Calculated properties

| Formula | Space group | System | Functional | Remark | Result | experiment |
|---|---|---|---|---|---|---|
| As2 Ba1 Mn2 | I4/mmm | nonmagnetic calculation | rSCAN | doubtful: it includes the strain energy of another functional's geometry | energy relative to the FM-initialized state 763.6 meV per Mn atom | - |
| O6 Pb2 Ti1 Zr1 | Pmm2 | (001) plane strained biaxially by -0.75% | PBE | - | E(ε) − E(0) 0.491 meV per atom; average in-plane stress (σxx + σyy)/2 (tensile > 0) -0.683 GPa | - |
| Al1 Fe1 Ni2 | P4/mmm | -1.5% axial strain in the [001] direction | PBE | - | mean atomic volume 11.8 Å³/atom | - |
| EuCd2As2 | P-3m1 | - | PBEsol | - | density 7.287 g/cm³; mean distance to the closest neighbouring atom 2.775 Å; lattice constant a 4.425 Å; c 7.078 Å; average distance from the Eu site to its 6 nearest neighbors 3.059 Å | a = 4.44, c = 7.327 Å (trigonal layered, powder XRD Rietveld refinement) |
| TaNbC2 | P-6m2 | +1.5% shear strain between [11-20] and [1-100] | PBEsol | - | density of states within about 0.2 eV of the Fermi energy 0.809 states/eV per atom; average electron speed at the Fermi level 3.408 10⁵ m/s; E(ε) − E(0) 1.253 meV per atom; shear component of the stress tensor 2.413 GPa | - |
| Ga1 In1 Sb2 | Cm | Cm site ordering, fraction of unlike pairs = 54% | LDA | - | ΔEf -0.09 eV atom⁻¹ | - |
| Sr2AsH | P4/mmm | -3% biaxial strain in the (001) plane | PBE | - | E(ε) − E(0) 16.73 meV per atom; average in-plane stress (σxx + σyy)/2 (tensile > 0) -3.482 GPa | - |
| Mg1 O2 Zn1 | P3m1 | - | r²SCAN+D4 | - | computed min. direct gap 2.388 eV | Mg1 O2 Zn1 (alloy, P63mc): band gap 4.5 eV (film) |
| BiSe | Fm-3m | - | PBE+D4 | - | density of states within about 0.2 eV of the Fermi energy 0.706 states/eV per atom; average electron speed at the Fermi level 10.13 10⁵ m/s | - |
| Co3 Cu3 Sn2 | Amm2 | -4.5% biaxial strain in (001), no Poisson relaxation | PBEsol | - | density of states within about 0.2 eV of the Fermi energy 0.806 states/eV per atom; degree of spin polarisation around EF -29.91 %; maximum local spin moment 0.640 μB; E(ε) − E(0) 75.07 meV per atom; average in-plane stress (σxx + σyy)/2 (tensile > 0) -23.18 GPa | - |
| Ge1 Si5 Sn2 | P-42m | - | r2SCAN | - | ΔEf 0.12 eV atom⁻¹ | - |
| ErGa2 | P6/mmm | +1% biaxial strain in the (10-10) plane | SCAN | - | magnetic moment per atom 0.97 μ_B/atom | - |